{"formula": "CuPt-ordered GaAs0.5Sb0.5", "case": "under uniaxial strain of -2% in the [1-100] direction", "xc": "MACE-MPA-0 (machine-learned potential)", "atomic volume [Å^3/atom]": 26.6}
{"formula": "tetragonal LiMg6GaO8 (lithium magnesium gallium oxide)", "sg": "P4/mmm", "case": "+2% axial strain along [110] at fixed cross-section", "xc": "CHGNet 0.3.0 (machine-learned potential)", "strain energy [meV atom⁻¹]": 2.673, "uniaxial stress σ (positive in tension) [GPa]": 4.508}
{"formula": "hexagonal SnC6 (tin carbide)", "sg": "P6/mmm", "xc": "PET-OMat-S (machine-learned potential)", "remark": "doubtful: it relaxed to a cell whose proportions differ from the given one's by over 8%; without LO-TO splitting", "top zone-centre optical mode [cm-1]": 1632}
{"formula": "beta-Si3N4", "xc": "PBE+D3(BJ)", "computed minimum direct energy gap [eV]": 4.413, "expt.": "Si3N4 (Fd-3m): band gap 5.05 eV"}
{"formula": "monoclinic HfSnS4 (hafnium tin sulfide)", "sg": "Pc", "xc": "DFT-r2SCAN", "formation energy per atom [eV per atom]": -0.97}
{"formula": "orthorhombic Y3In5N8 (yttrium indium nitride)", "sg": "Cmm2", "case": "biaxially strained by +2.4% in the (001) plane", "xc": "DFT (LDA)", "a-axis length [angstrom]": 6.805, "b [angstrom]": 9.686, "cell length c [angstrom]": 6.455, "calculated density [g/cm3]": 7.437, "average nearest-neighbor distance [angstrom]": 2.321, "distance from nitrogen to the closest atom in its first coordination shell [angstrom]": 2.263}
{"formula": "trigonal ordered AlP0.5As0.5", "sg": "P3m1", "xc": "DFT-PBE", "reciprocal of the direction-averaged inverse hole effective mass [mₑ]": 0.335}
{"formula": "trigonal ordered Mg0.5Zn0.5Te", "sg": "P3m1", "case": "biaxially strained by +2% in the (0001) plane", "xc": "PBE+D3(BJ)", "atomic volume [Å^3/atom]": 31.2}